DFT results

Zn2Rh4TiGe [#107] by DFT (r2SCAN) -> formation energy from the elements -0.72 eV/atom
C18H16O2 [P21/c] by HSE06+D3(BJ) (remark: doubtful: it includes the strain energy of another functional's geometry) -> formation energy from the elements -0.12 eV/atom
VTi2SSe5 [#156] by DFT (LDA) (remark: doubtful: it includes the strain energy of another functional's geometry) -> formation energy from the elements -1.08 eV/atom
Ga7AlAs2Sb6 [R3m] by PET-MAD-S 1.6 (machine-learned potential) -> formation energy from the elements -0.27 eV/atom
CuNi2Pt4Co [#99] by optB86b-vdW (remark: doubtful: it includes the strain energy of another functional's geometry) -> formation energy from the elements -0.10 eV/atom
Ta4Ir5Bi5 [I-4] by DFT (r2SCAN) -> formation energy from the elements -0.25 eV/atom
Au3CoIn2 [P3m1] by optB88-vdW (remark: doubtful: it includes the strain energy of another functional's geometry) -> formation energy from the elements 0.19 eV/atom
V2Ir3Ag [P4/mmm] by DFT-PBEsol -> formation energy from the elements -0.25 eV/atom
KLiTlAs [R3m] by DFT-PBEsol -> formation energy from the elements -0.40 eV/atom
CoIr2Al4 [C2/m] by DFT-PBEsol -> formation energy from the elements -0.40 eV/atom
PtVSe4 [#12] by r²SCAN+rVV10 -> formation energy from the elements -0.58 eV/atom
Be2Cd3SSe4 [I-4m2] by PET-MAD-S 1.6 (machine-learned potential) -> formation energy from the elements -0.79 eV/atom
VSiGe [#151] by WC (remark: doubtful: it includes the strain energy of another functional's geometry) -> formation energy from the elements -0.37 eV/atom
BaAs2Nb2O9 [#139] by r²SCAN+D3(BJ) -> formation energy from the elements -2.30 eV/atom
InB2NAsP [#6] by SevenNet-0 (machine-learned potential) -> formation energy from the elements -0.15 eV/atom
pre-perovskite TiPbO3 [#87] by DFT (r2SCAN) -> formation energy from the elements -2.58 eV/atom; vs expt.: TiPbO3 (macedonite, P4mm): formation enthalpy = -1198.7 kJ/mol (298.15 K)
AlAgS2 [#38] by DFT-PBEsol -> formation energy from the elements -0.60 eV/atom
GaHgSbSe [#160] by SG4 -> formation energy from the elements -0.17 eV/atom
YAgSSe [P21] by LAK (remark: doubtful: it includes the strain energy of another functional's geometry) -> formation energy from the elements -1.49 eV/atom
Mo6Ta [#166] by mBEEF (remark: doubtful: it includes the strain energy of another functional's geometry) -> formation energy from the elements -0.07 eV/atom
As2WTe3 [#164] by MS2 (remark: doubtful: it includes the strain energy of another functional's geometry) -> formation energy from the elements 0.36 eV/atom
Ti3Al [Pm-3n] by DFT (LDA) -> formation energy from the elements -0.24 eV/atom; vs expt.: Ti3Al (P63/mmc): formation enthalpy = -100 kJ/mol
Hg3Cd4S6Se [#160] by PET-MAD-S 1.6 (machine-learned potential) -> formation energy from the elements -0.57 eV/atom
YMgNO [#29] by OFR2 -> formation energy from the elements -2.26 eV/atom
CsNaInBi [R3m] by hybrid DFT (HSE06) (remark: doubtful: it includes the strain energy of another functional's geometry) -> formation energy from the elements -0.29 eV/atom
MoZr2Ca [#123] by revTPSS -> formation energy from the elements 0.16 eV/atom
NbC [#216] by DFT-PBEsol -> formation energy from the elements 0.03 eV/atom; vs expt.: NbC (Fm-3m): formation enthalpy = -138.9 kJ/mol (298 K)
PtGaAlCu6O8 [#216] by MACE-MPA-0 (machine-learned potential) -> formation energy from the elements -0.88 eV/atom
LuBiO4 [P21/c] by hybrid DFT (HSE06) -> formation energy from the elements -1.99 eV/atom
AlB2-type CrB2 by DFT (LDA) -> formation energy from the elements -0.38 eV/atom; vs expt.: formation enthalpy = -129.8 kJ/mol, or -0.4484 eV/atom (hexagonal)
HfZrZnCuSn4 [Pmm2] by DFT (r2SCAN) -> formation energy from the elements -0.26 eV/atom
Ru3V [#221] by MACE-MPA-0 (machine-learned potential) -> formation energy from the elements -0.07 eV/atom